Calculated properties

formula & symmetry & case & experimental value & functional & remark & result \\
\hline
NaCeS$_{2}$ & R$\bar{3}$m & - & - & r²SCAN & the magnetic order is undecided & net spin moment 0.25 μB per atom \\
lautite (CuAsS) & Pnma & (100) surface & - & RPBE & - & E$_{ad}$ of O using RPBE 1.51 eV; OH adsorption energy using the revised PBE functional of Hammer, Hansen and Nørskov 1.10 eV; relative adsorption energy E$_{ad}$(O) − E$_{ad}$(OH) at the RPBE level 0.42 eV \\
keatite (SiO2) & P43212 & - & SiO2 (phase not stated): band gap = 9.0 eV (300 K) & evGW0 & - & calculated bandgap energy 9.95 eV \\
LiAgGa2S4 & Pc & - & - & r²SCAN & - & formation enthalpy -0.91 eV atom⁻¹ \\
CoMo3Sb4O4F36 & P1 & - & - & r2SCAN+rVV10 & the magnetic order is undecided & largest atom-resolved magnetic moment 1.18 μB; magnetisation μ$_{0M}$ 0.05 T; energy advantage of parallel spin alignment over the best alternative arrangement 0.0 meV per magnetic atom \\
(102)-oriented CuAgAu$_{2}$ surface & P4/mmm & - & - & RPBE & - & OH adsorption energy using the revised PBE functional of Hammer, Hansen and Nørskov 0.59 eV \\
La4SiO2 & R-3m & - & - & r²SCAN & - & formation enthalpy -1.77 eV atom⁻¹ \\
Ag$_{12}$HgS$_{6}$ & R$\bar{3}$ & - & - & HSE06 & - & net spin moment 0.00 μB per atom \\
Ta$_{2}$Pt$_{3}$S$_{8}$ & Pbam & - & - & the study of doping limits (r2SCAN+rVV10, against HSE06's band edges) & - & upper limit of the Fermi level under n-type doping, measured down from the CBM -0.88 eV; p-type dopability limit above the valence band edge -0.38 eV; doping limit (lesser of n-type and p-type) -0.88 eV \\
Ti3MoIr2 & P-3m1 & (10-11) surface & - & r²SCAN & - & surface energy per unit area 2.96 J/m^2 \\
MgAu$_{2}$Ga & P6$_{3}$/mmc & - & volume = 17.91 Å³/atom (297 K, diffraction) & r²SCAN & - & V/N 18.1 Å³/atom \\
Mo$_{4}$Ni$_{2}$N & Fd$\bar{3}$m & - & - & r²SCAN & - & D$_{calc}$ 9.77 g cm⁻³; energy relative to competing phases 28 meV/atom; cohesive energy per atom 5.44 eV atom⁻¹; D(E$_{F}$) 0.62 per eV per atom \\
Ca2V2O7 & P-1 & - & - & r²SCAN & - & electron polaron level depth (E$_{CBM}$ − ε$_{pol}$) 1.80 eV; self-trapping energy of the electron polaron 0.86 eV \\
ScZn$_{2}$Ge$_{2}$ & Cmcm & - & - & r²SCAN & - & D$_{calc}$ 6.45 g cm⁻³; energy relative to competing phases 29 meV/atom; cohesive energy per atom 3.30 eV atom⁻¹; D(E$_{F}$) 0.24 per eV per atom \\
TlGaTe$_{2}$ (thallium gallium ditelluride) & I4/mcm & start: r²SCAN & band gap = 0.84 eV (thermal gap from electrical transport) & GW (G₀W₀@r2SCAN) & - & calculated bandgap energy 1.24 eV \\
(123)-oriented Pd$_{6}$Ag$_{5}$Ga surface & Immm & - & - & r²SCAN & - & work function 4.69 eV \\
SmGaTe$_{2}$ & R$\bar{3}$m & - & - & r2SCAN+rVV10 & 4f levels left out & calculated bandgap energy 0.00 eV \\
LuGe2 & Cmcm & (111) surface & - & r²SCAN & - & work function 4.02 eV \\
Mn5SiB2 & I4/mcm & - & - & r²SCAN & - & G 135 GPa; modulus of elasticity 318 GPa \\
BaPdBi & Pnma & (010) surface & - & PBEsol & - & work function 3.16 eV \\
LiTa$_{5}$Ru$_{6}$ & Immm & - & - & r²SCAN & - & incompressibility 248 GPa \\
Hf$_{4}$SiC$_{2}$ & Cmcm & - & - & r²SCAN & - & D$_{calc}$ 11.79 g cm⁻³; energy relative to competing phases 66 meV/atom; cohesive energy per atom 7.37 eV atom⁻¹; D(E$_{F}$) 0.33 per eV per atom \\
BaPt & P6$_{3}$/mmc & - & - & rev-vdW-DF2 & - & formation enthalpy -0.83 eV atom⁻¹ \\
(110)-oriented HgCd$_{2}$SeS$_{2}$ surface & Cmc2$_{1}$ & - & - & r2SCAN+rVV10 & - & E$_{vac}$ − E$_{VBM}$ 6.08 eV \\